Calculated properties

crystal & symmetry & system & method & remark & result & experiment \\
\hline
AuSbS2 & P4mm, #99 & - & PET-MAD-S 1.6 (machine-learned potential) & doubtful: it includes the strain energy of another functional's geometry & formation energy 0.05 eV/atom & - \\
TiTe2 & R3m & - & rev-vdW-DF2 & - & volume 27.0 Å3/atom & TiTe2 (P-3m1): volume 26.76 Å³/atom (diffraction) \\
cobaltous oxide & - & film with its surfaces parallel to the (001) planes, about 12 Å thick, with Mg for the outermost Co & rVV10+U & - & E_vac − EF 3.75 eV & - \\
NbW2MoS8 & Cm, #8 & - & r2SCAN+D3(BJ) & - & lattice parameter a 25.07 Å; cell parameter along the b axis 3.212 Å; lattice parameter c 5.569 Å; β (conventional cell) 102.8 deg & - \\
InBi & P4/nmm & (001) surface, 5.0 Å film & DFT (LDA) & - & density of states within about 0.2 eV of the Fermi energy 0.386 states/eV per atom & - \\
Mg2CdSnO4 & Pm, #6 & Ag_Mg defect (site 1 of 2), 1 in 8 & rev-vdW-DF2 & doubtful: the moment doesn't fit the electron count, so bands are partly filled on this k-mesh & total spin moment per cell 0.508 μB; largest local spin magnetic moment μ_spin 0.059 μB & - \\
Au5Sb & R32, #155 & Cd_Sb defect, 1 in 4 & rev-vdW-DF2 & doubtful: it includes the strain energy of another functional's geometry & energy of substitution -1.18 eV & - \\
CuPt-ordered InGaAs2 (11-20) & - & 4.2 Å film & DFT-PBEsol & - & IP 5.21 eV & - \\
tetragonal bismuth(III) oxychloride & - & two-dimensional (2D) nanosheet, 2 layers & PBE+D3(BJ) & - & IP 7.48 eV & - \\
In3P2As & I-4m2, #119 & - & PET-OMat-S (machine-learned potential) & - & wavenumber of the lowest-lying optical phonon at the Brillouin zone centre (negative if imaginary) 55.50 cm⁻¹ & - \\
zirconium(IV) oxide & - & film with its surfaces parallel to the (100) planes, about 7 Å thick & HSEsol & - & theoretical bandgap 4.98 eV & - \\
ScInN2 & I4_1/amd, #141 & - & DFT-PBEsol & - & volume 11.9 Å3/atom & - \\
LiAg2Au & Fmmm, #69 & - & DFT (LDA) & - & lattice parameter a 5.535 Å; cell parameter along the b axis 5.540 Å; lattice parameter c 8.033 Å; density 11.32 g/cm³; mean nearest-neighbor separation 2.767 Å; average bond length from Ag to its 12 closest atoms 2.793 Å & - \\
Ti4PdPt3Sn4 & P-43m, #215 & - & rSCAN & - & electron band mass 1.26 m_e & - \\
zinc tin antimonide & - & film with its surfaces parallel to the (001) planes, about 14 Å thick, with P for the outermost Sb & DFT-PBEsol & - & mean nearest-neighbor separation 2.742 Å; thickness between the outermost atoms 12.54 Å; nearest-neighbor distance between a substituted site and the rest of the film 2.556 Å & - \\
CsAgF3 (100) & I4/mcm, #140 & 12.6 Å film & WC & - & density of states within about 0.2 eV of the Fermi energy 0.225 states/eV per atom & - \\